How well do first-principles methods describe Sb2C4O5F12 (C2/c)?

### Volume
| source | value | notes |
|---|---|---|
| rVV10 | 14.13 Å³/atom | calculated |
| r²SCAN+rVV10 | 13.51 Å³/atom | calculated |
| vdW-DF3-opt1 | 13.72 Å³/atom | calculated |
| r²SCAN+D4 | 13.94 Å³/atom | calculated |
| r²SCAN+D3(BJ) | 13.94 Å³/atom | calculated |
| HSE06+D3(BJ) | 14.59 Å³/atom | calculated |
| PET-MAD-S 1.6+D3(BJ) (machine-learned potential) | 13.65 Å³/atom | calculated |
| lab | 14.76 Å³/atom | diffraction |